First-principles data

* Co2CuAl (No. 187): DFT-PBE density ρ 7.272 g/cm³, ⟨d_NN⟩ 2.493 Å, cell parameter a 2.615 Å, lattice constant c 8.033 Å, mean Cu-site bond distance (CN = 12) 2.584 Å
* Ge-III: CHGNet 0.3.0 (machine-learned potential) (remark: doubtful: it relaxed to a cell whose proportions differ from the given one's by over 8%) volume per atom 20.9 A^3/atom; vs observed: volume 20.45 Å³/atom (diffraction)
* Nb2AlC MAX phase (P63/mmc): DFT-PBE volume per atom 14.6 A^3/atom
* T2-MgAl2C2 (No. 164), (11-20)-plane biaxial strain: -1.6%: PET-OMat-S (machine-learned potential) volume per atom 11.2 A^3/atom; vs observed: unstrained MgAl2C2 (P-3m1): volume 11.49 Å³/atom (298 K, diffraction)
* Ta3VSe10 (P-4): DFT-PBEsol formation energy -0.33 eV atom⁻¹
* ZrTa (No. 65): EAM (force field) compression modulus 148 GPa
* AgAu2 (Immm), -3% biaxial strain in the (001) plane: EAM (force field) E_strain 17.49 meV atom⁻¹, average in-plane stress (tensile positive) -5.336 GPa
* SrRuO3 (Imma): DFT-PBE volume per atom 12.4 A^3/atom; vs observed: SrRuO3 (Pnma): volume 12.08 Å³/atom (diffraction)
* zinc blende SnTe: AM05 (remark: doubtful: it includes the strain energy of another functional's geometry) energy relative to the rock-salt phase 298.1 meV atom⁻¹
* CaGaN (No. 129), (001)-plane biaxial strain: +1.6%: PET-OMAD-S (machine-learned potential) E_strain 3.991 meV atom⁻¹, average in-plane stress (tensile positive) 2.498 GPa
* Y2CdS4 thiospinel: PBE0 theoretical smallest valence-to-conduction band gap at the same k-point 2.844 eV
* zinc blende HgSe (No. 216): PET-MAD-S 1.6 (machine-learned potential) (remark: without LO-TO splitting) highest phonon wavenumber at q = 0 (without LO–TO splitting) 111 1/cm; vs observed: highest zone-centre phonon 133 cm⁻¹ (90 K, Raman scattering)
* CdZnO2 (P-4m2): DFT-PBEsol G_VRH 24.74 GPa, Hill-averaged Young's modulus 69.57 GPa, C11 170.3 GPa, C12 78.55 GPa, C13 116.4 GPa, C33 148.8 GPa
* GeTe (P63/mmc): DFT-PBEsol density ρ 6.337 g/cm³, ⟨d_NN⟩ 2.975 Å, cell parameter a 4.102 Å, lattice constant c 7.202 Å, shortest interatomic distance involving Ge 2.975 Å; vs observed: GeTe (R3m): density 6.2 g/cm³
* ordered Ge0.125Si0.875 (No. 25), at 1 gigapascals: HSE06@PBE theoretical energy gap 1.05 eV
* alpha-Li2O, (111)-plane biaxial strain: -1%: DFT-PBE theoretical smallest valence-to-conduction band gap at the same k-point 4.976 eV
* Ba2ZrGeO6 (No. 139), with the lattice vectors of Ba2ZrPbO6: DFT-PBEsol frequency of the lowest Γ-point optical mode (negative values denote imaginary frequencies) -120.4 1/cm, mean high-frequency relative permittivity 5.104, direction-averaged n(0) 2.259, birefringence (n_e − n_o) 0.009
* Fe3CoNi8 (No. 47), (100)-plane biaxial strain: -2.25%: DFT-PBEsol cell parameter a 3.560 Å, unit-cell edge length b 3.433 Å, lattice constant c 10.17 Å, density ρ 9.301 g/cm³, ⟨d_NN⟩ 2.408 Å, min. Fe–1NN distance 2.398 Å
* Mg5Zn3S4Se4 (No. 8): DFT (LDA) (remark: doubtful: it includes the strain energy of another functional's geometry) formation energy -1.11 eV atom⁻¹
* MnV2O6 (No. 12), at 4 gigapascals: DFT (LDA) magnetic moment 0.54 Bohr magnetons per atom
* LiMgCr3O7 (P21/m): DFT-r2SCAN highest spin magnetic moment among all atomic sites 2.710 μ_B
* RbAu5 (No. 191): revPBE D(E) averaged from about 0.2 eV below to about 0.2 eV above E_F 0.205 states/eV per atom
* KLiSe (No. 129), [100] axis strained uniaxially by -0.8%: DFT-PBEsol volume per atom 23.7 A^3/atom; vs observed: unstrained KLiSe (P4/nmm): volume 24.62 Å³/atom (diffraction)
* monoclinic Nb6C5 (No. 12), [100] axis strained uniaxially by +1.2%: DFT-PBE cell parameter a 5.561 Å, unit-cell edge length b 9.467 Å, lattice constant c 5.471 Å, density ρ 7.569 g/cm³, ⟨d_NN⟩ 2.147 Å, min. C–1NN distance 2.119 Å; vs observed: Nb6C5 (C2/m): a = 5.447, b = 9.435, c = 5.447 Å (diffraction, on the paper's own axes)
* double perovskite Cs2KInF6: PET-MAD-S 1.6 (machine-learned potential) volume per atom 19.8 A^3/atom
* S (No. 65): vdW-DF-cx theoretical energy gap 0.00 eV; vs observed: S (Fddd): band gap 2.65 eV (direct)
* HfTi3AlN3 (No. 187), [11-20] axis strained uniaxially by -2%: DFT-PBEsol D(E) averaged from about 0.4 eV below to about 0.4 eV above E_F 0.271 states/eV per atom, E_strain 5.354 meV atom⁻¹, uniaxial tensile stress (negative in compression) -7.305 GPa
* LiSbSe2 (No. 166): DFT (LDA) theoretical energy gap 0.50 eV
* SiS2-type BeCl2, (001)-plane biaxial strain: +1.2%: r2SCAN+D3(BJ) volume per atom 22.4 A^3/atom; vs observed: unstrained BeCl2 (Ibam): volume 22.58 Å³/atom (diffraction)
* WS2 (No. 194), (0001)-plane biaxial strain: -1%: CHGNet 0.3.0+D3(BJ) (machine-learned potential) volume per atom 17.6 A^3/atom; vs observed: unstrained WS2 (P63/mmc): volume 17.68 Å³/atom (diffraction)
* PbSbS2Br (No. 12), [100] axis strained uniaxially by +2%: r2SCAN+rVV10 average electron effective mass 0.36 mₑ
* HfWTi2O8 (No. 21), (001)-plane biaxial strain: +3%: DFT-r2SCAN D(E) averaged from about 0.4 eV below to about 0.4 eV above E_F 0.325 states/eV per atom, near-E_F spin polarization 89.57 %, highest spin magnetic moment among all atomic sites 0.861 μ_B